Compound & Symmetry & Case & experiment & Functional & Remark & Result \\
\hline
Nb3CrCN2 & I4mm & at 6 GPa & - & AM05 & - & magnetic moment 0.26 μB per atom \\
orthorhombic Ti2CaSrO6 & Cmcm & +1% biaxial strain in the (001) plane & - & DFT-PBEsol & - & calculated band gap 2.02 eV \\
trigonal NbTaC & P3m1 & +3% uniaxial strain along [0001] & - & PW91 & - & density of states within about 0.4 eV of the Fermi level 0.370 states/eV per atom \\
tetragonal Hf2CTe2 & I4/mmm & - & - & r²SCAN+D3(BJ) & - & density 8.046 g/cm³; mean distance to the nearest neighbour 2.511 Å; lattice constant a 4.420 Å; mean distance from the Te site to its 4 nearest neighbours 2.963 Å \\
orthorhombic Hg2CdSe3 & Imm2 & - & - & RPBE & - & formation energy -0.49 eV per atom \\
Al2AsSb & R3m & -0.75% biaxial strain in the (0001) plane & - & MACE-MPA-0 (machine-learned potential) & without LO-TO splitting & highest zone-center phonon 336 cm⁻¹ \\
orthorhombic TaO2 & Pbca & - & - & MACE-MPA-0 (machine-learned potential) & - & energy relative to the I41/a structure 42.27 meV/atom \\
trigonal ZnPb2I6 & P3m1 & - & - & DFT (LDA) & doubtful: it includes the strain energy of another functional's geometry & formation energy -0.86 eV per atom \\
rhombohedral ScGeSbTe4 & R3m & -2% biaxial strain in the (0001) plane & - & r²SCAN+rVV10 & - & lattice constant a 4.088 Å; lattice constant c 42.82 Å; density 6.026 g/cm³; mean distance to the nearest neighbour 2.875 Å; shortest distance from Sb to its first shell of neighbours 2.927 Å; longest distance from Sb to its first shell of neighbours 3.236 Å \\
GeAl2SnO6 & R3 & - & - & BLYP & - & electron effective mass 0.73 electron masses \\
Pr2Cu9Mn3P7 & Pm & - & - & DFT-PBE & - & formation energy -0.45 eV per atom \\
tetragonal TiSnBa2O6 & P4mm & +4.5% shear strain between [001] and [100] & - & DFT-r2SCAN & - & calculated smallest direct gap 3.448 eV \\
tetragonal TaSbSe5 & I4mm & - & - & MACE-MPA-0 (machine-learned potential) & - & lowest optical phonon at the zone centre (negative if imaginary) -39.84 cm⁻¹ \\
monoclinic GaInN2 & Cm & -1.2% biaxial strain in the (010) plane & - & DFT-PBEsol & - & volume 13.1 Å³ per atom \\
hexagonal MoWN2 & P-6m2 & +1.2% biaxial strain in the (0001) plane & - & PET-OMat-S (machine-learned potential) & - & volume 10.3 Å³ per atom \\
cubic Mo & Im-3m & - & - & DFT-PBE & - & density of states within about 0.2 eV of the Fermi level 0.618 states/eV per atom; mean Fermi velocity 7.982 10⁵ m/s \\
monoclinic Si5GeN8 & Pm & +3% biaxial strain in the (001) plane & - & PET-OMat-S (machine-learned potential) & - & volume 11.4 Å³ per atom \\
orthorhombic NiPdCuFe & Pmm2 & - & - & MACE-MPA-0 (machine-learned potential) & without LO-TO splitting & highest zone-center phonon 239 cm⁻¹ \\
tetragonal BBiO4 & I-4 & - & - & DFT-PBEsol & - & shear modulus (Hill average) 11.78 GPa; Young's modulus (Hill average) 30.97 GPa; elastic constant C11 64.01 GPa; elastic constant C12 7.41 GPa; elastic constant C13 22.97 GPa \\
CdMnSe2 & Pm & +3% biaxial strain in the (100) plane, other dimensions held & - & mBJ & - & largest spin moment on one atom 4.294 μB \\
MgNd & P4/mmm & - & MgNd (Pm-3m): ordered moment 2.56 μB (for Nd, give or take 0.1, at 1.6 K, by neutron diffraction, on a powder) & DFT-PBEsol & - & density of states within about 0.4 eV of the Fermi level 3.542 states/eV per atom; largest spin moment on one atom 3.253 μB \\
Ti3W4 & Fmmm & +1.6% uniaxial strain along [001], other dimensions held & - & DFT-PBE & - & density of states within about 0.2 eV of the Fermi level 1.224 states/eV per atom; energy relative to the unstrained cell 3.191 meV/atom; uniaxial stress, positive in tension 4.310 GPa \\
rhombohedral Nb5ZrN6 & R32 & - & - & DFT-PBE & - & density of states within about 0.4 eV of the Fermi level 0.298 states/eV per atom \\
hexagonal BN & - & -1.2% uniaxial strain along [11-20] & unstrained BN (P63/mmc): volume 9.04 Å³/atom (diffraction) & rev-vdW-DF2 & - & volume 8.9 Å³ per atom \\